Calculated properties

Crystal & Symmetry & System & Functional & Average volume per atom [Å3/atom] & expt. \\
\hline
LiAgB₂Se₄ & I4̄ & - & MACE-MPA-0 (machine-learned potential) & 19 & - \\
Ag₂AuSn₂ & P3m1 & at 3 GPa & GGA-PBEsol & 21 & - \\
Pt₅Pd & P2/m & - & r²SCAN & 15 & - \\
SrBe₂P₂ & P3̄m1 & - & GGA-PBEsol & 17 & - \\
YSc3 & P63/mmc & - & AM05 & 26 & - \\
Hf₂TiVN & P4/mmm & - & GGA-PBEsol & 15 & - \\
zinc blende boron monophosphide & F4̄3m & under uniaxial strain of +2% in the [110] direction & r²SCAN & 12 & unstrained BP (F-43m): volume = 11.68 Å³/atom (diffraction) \\
boron monoarsenide & R3̄m & - & MACE-MPA-0 (machine-learned potential) & 14 & BAs (F-43m): volume = 13.63 Å³/atom (diffraction) \\
MnAu₂ & I4/mmm & - & r²SCAN & 17 & - \\
Hf₃S₅Te & P31m & - & vdW-DF-C09 & 23 & - \\
AgAuSn & F4̄3m & - & revTPSS & 22 & - \\
Ca₂PdAu & Immm & - & HSE & 23 & - \\
cubic manganese hexafluorozirconate & Fm3̄m & biaxial ε∥ = -1%, (001) plane & GGA-PBEsol & 17 & - \\
Y2AlSi2 & Immm & +1% biaxial strain in the (001) plane & HISS & 20 & unstrained Y2AlSi2 (Immm): volume = 20.17 Å³/atom (diffraction) \\
LaYO4 & P1 & - & HSE & 14 & - \\
NiPtAs₂ & P3̄m1 & - & r2SCAN-L & 16 & - \\
TaVCu₆Zn₄ & I4/mmm & - & GGA-PBEsol & 13 & - \\
Li₂InAlSe₂S₂ & C2 & - & HSE & 23 & - \\
Mg3TlN & Pm-3m & - & PET-OMAD-S (machine-learned potential) & 17 & - \\
Mg₂ZnC₃N₆ & C2/m & at 8 GPa & BEEF-vdW & 10 & - \\
ordered RbCl₀.₂₅Br₀.₇₅ & Pm3̄m & under uniaxial strain of +2.4% in the [110] direction & HSE & 42 & - \\
tetragonal palladium monoxide & - & - & r²SCAN & 13 & volume = 12.23 Å³/atom (diffraction) \\
MgCd₂S₃ & I4̄m2 & under uniaxial strain of +1.5% in the [001] direction & PET-OMAD-S (machine-learned potential) & 24 & - \\
TiMo2SiC4 & P3m1 & - & r2SCAN+SOC & 12 & - \\